First-principles data

- B2 TiRu: PET-MAD-S 1.6 (machine-learned potential) volume 14.5 Å³/atom; vs experiment: volume 14.47 Å³/atom (diffraction)
- Na2NiO2 (space group P-3m1): vdW-DF-cx volume 13.9 Å³/atom; vs experiment: Na2NiO2 (Cmc21): volume 11.84 Å³/atom (diffraction)
- SnMn3C (space group Pm-3m), (001) plane strained biaxially by +1%: PBE volume 12.0 Å³/atom
- Re3MoS4Te4 (space group R3m): PBE volume 22.1 Å³/atom
- Ga2Y (space group P6/mmm): PBE volume 21.2 Å³/atom; vs experiment: volume 21.05 Å³/atom (diffraction)
- TaHf2Se6 (space group P-3m1): rev-vdW-DF2 volume 23.7 Å³/atom
- NbTiBaNaO6 (space group F-43m): MACE-MPA-0+D3(BJ) (machine-learned potential) volume 12.8 Å³/atom
- ordered Sn0.5Si0.5O2 (space group Cmmm): LDA volume 9.7 Å³/atom
- InGaN2 (space group P3m1), -3% biaxial strain in the (11-20) plane: PET-OMAD-S (machine-learned potential) volume 13.0 Å³/atom
- NiTiSi2 (space group P4/mmm), +2.4% [001] uniaxial strain: PBEsol volume 12.6 Å³/atom
- NiPtV (space group Imm2), +2% [100] uniaxial strain: MACE-MPA-0 (machine-learned potential) volume 13.3 Å³/atom
- zinc-blende GaP (space group F-43m): PBEsol+D3(BJ) volume 20.1 Å³/atom; vs experiment: volume 20.24 Å³/atom (diffraction)